Calculations on WMo2GeSi5 in Cm, monoclinic with MACE-MPA-0 (machine-learned potential) yield a compression modulus of 249 GPa.

With rev-vdW-DF2, we obtain for ScGe2BiSe5 in P3m1, trigonal a cell parameter a of 3.905 Å, a unit-cell parameter c of 17.14 Å, a theoretical density of 5.827 g/cm^3, a mean nearest-neighbour distance of 2.695 Å, a minimum first-shell distance around Bi of 2.835 Å and a d_max from Bi to its first coordination shell of 3.158 Å.

With PET-OMat-S (machine-learned potential), we obtain for the indium gallium aluminum nitride InGaAlN3 in Cm, monoclinic (+2.4% equibiaxial strain in (010)) a total energy per atom referenced to zero strain of 14.66 meV/atom and an avg. in-plane stress (+ = tension) of 7.434 GPa.

With PBE+D3(BJ), we obtain for NbReS2Se2 in P3m1, trigonal a density of states within about 0.2 eV of the Fermi energy of 0.793 states/eV per atom.

Calculations on SnSiC2 in P63mc, hexagonal (uniaxially strained by +0.75% along [11-20]) with DFT-LDA yield a computed band-gap energy of 1.50 eV.

Calculations on Zr2SiN4 in R3m, rhombohedral (in the unit cell of Ge2SiN4) with DFT (PBEsol) yield a mean nearest-neighbour distance of 1.788 Å and a mean first-shell distance at the Zr site of 2.020 Å.

Calculations on a two-dimensional crystal of GeSc2S2Te2 with DFT (PBEsol) yield a cell parameter a of 3.816 Å, a mean nearest-neighbour distance of 2.643 Å, an out-of-plane distance between the outermost atoms of 9.875 Å, a minimum first-shell distance around Te of 2.699 Å and a d_max from Te to its first coordination shell of 3.155 Å.

With PW91, we obtain for the scandium indium oxide ScIn3O6 in Cm, monoclinic a hole effective mass (harmonic mean over directions) of 2.463 m₀.

Calculations on the silver manganese tin sulfide Ag2MnSnS4 in I-42m, tetragonal with DFT-LDA yield a volume of 21.8 Å³ per atom.

Calculations on MoSiC2 in Ima2, orthorhombic with r2SCAN meta-GGA yield a formation energy of 0.28 eV/atom.

With r2SCAN meta-GGA, we obtain for Ru9Pt intermetallic in P-6m2, hexagonal (under 1.5 GPa) a change in cell volume of -0.455 %.

Calculations on the hafnium zirconium titanium oxide Hf2ZrTiO8 in R3m, rhombohedral with r2SCAN meta-GGA yield a hole effective mass (harmonic mean over directions) of 0.745 m₀.

With PET-MAD-S 1.6+D3(BJ) (machine-learned potential), we obtain for GaIn2NAs2 in I-4m2, tetragonal a formation energy of -0.19 eV/atom.

Calculations on In2GeSiO7 in C2/m, monoclinic (C2/m-type order, 100% pairs of dissimilar atoms) with revPBE yield an energy relative to the Cm ordering of 1.032 meV/atom.

Calculations on a two-dimensional crystal of MoSSe with DFT (PBEsol) (remark: doubtful) yield an electron affinity χ of 3.61 eV.

With DFT (PBEsol), we obtain for ScTaB2 in Pmn21 (+1.5% biaxial strain in the (010) plane, other dimensions held) a mean nearest-neighbour distance of 2.158 Å, a minimum first-shell distance around Ta of 2.388 Å and a d_max from Ta to its first coordination shell of 2.668 Å.

Calculations on the hafnium niobium vanadium oxide HfNbV2O8 in C2/m, monoclinic with RPBE (remark: doubtful) yield a density of states within about 0.4 eV of the Fermi energy of 0.490 states/eV per atom and a spin polarisation of the electronic states near the Fermi level of 99.21 %.

Calculations on sodium bismuth disulfide (NaBiS2) in R-3m, rhombohedral (-1% equibiaxial strain in (0001)) with GLLB-SC yield a computed band-gap energy of 2.90 eV. Measurements on NaBiS2 (alloy, Fm-3m) find a band gap of 1.4 eV (nanostructure, optical absorption).

With GFN1-xTB (tight binding), we obtain for the indium gallium nitride InGaN2 in P3m1, trigonal (remark: without LO-TO splitting) an ω_max(Γ) of 466 cm-1.

Calculations on Co2Pt2GeSi3 in Pm, monoclinic with revPBE yield a density of states within about 0.2 eV of the Fermi energy of 0.183 states/eV per atom.

Calculations on the indium gallium aluminum oxide In2GaAlO6 in R3, rhombohedral (uniaxially strained by -1% along [0001]) with DFT (PBEsol) yield a volume of 10.5 Å³ per atom.

With DFT (PBE), we obtain for cubic double perovskite Cs2NaBiF6 a ν_VRH of 0.278, a speed of sound (longitudinal, polycrystalline) of 3.190 km s⁻¹, an aggregate shear-wave velocity V_S of 1.769 km s⁻¹ and a θ_D from the mean sound velocity of 214.8 K.

Calculations on In4AsSb3 in P-4m2, tetragonal with PET-OMAD-S (machine-learned potential) yield a volume of 32.9 Å³ per atom.

With DFT-LDA, we obtain for InGa2AlAs4 in Cm a cell parameter a of 13.41 Å, a unit cell dimension b of 4.047 Å, a unit-cell parameter c of 7.019 Å, a theoretical density of 5.142 g/cm^3, a mean nearest-neighbour distance of 2.448 Å and an angle β between the conventional lattice vectors a and c of 100.0 °.

Calculations on Hf2Si6C5Ge3 in P3m1 with DFT (PBE) (remark: doubtful: the average over energy may be far from the value at the Fermi level itself, and can even change the other way) yield a density of states within about 0.4 eV of the Fermi energy of 0.240 states/eV per atom.

With DFT (PBEsol), we obtain for HfTa3 in Cmmm (-3% uniaxial strain along [001]) a volume of 18.3 Å³ per atom.

With GLLB-SC, we obtain for PbGeSSe in Pmn21, orthorhombic (strained +3% in shear between [001] and [100]) an electron effective mass of 0.22 m₀.

With rev-vdW-DF2, we obtain for Fe2PCl in P4mm, tetragonal (uniaxially strained by -2% along [110]) a total magnetic moment per atom of 1.06 Bohr magnetons per atom.

With PBE+D3(BJ), we obtain for the bismuth tantalum selenide BiTaSe4 in Cm, monoclinic (+2% equibiaxial strain in (100)) a cell parameter a of 12.28 Å, a unit cell dimension b of 3.692 Å, a unit-cell parameter c of 6.913 Å, a theoretical density of 7.612 g/cm^3, a mean nearest-neighbour distance of 2.633 Å and a minimum first-shell distance around Se of 2.507 Å.

Calculations on thallium tantalum selenide (Tl3TaSe4) in I-43m, cubic with DFT (PBE) yield a volume of 32.8 Å³ per atom.

With DFT (PBE), we obtain for strontium titanium trioxide (SrTiO3) in R3m, rhombohedral a volume of 12.4 Å³ per atom. When SrTiO3 (Pm-3m) is measured, the volume is 11.85 Å³/atom (diffraction).

Calculations on AuAg2AsO4 in I-42m, tetragonal with DFT (PBE) yield a volume of 15.2 Å³ per atom.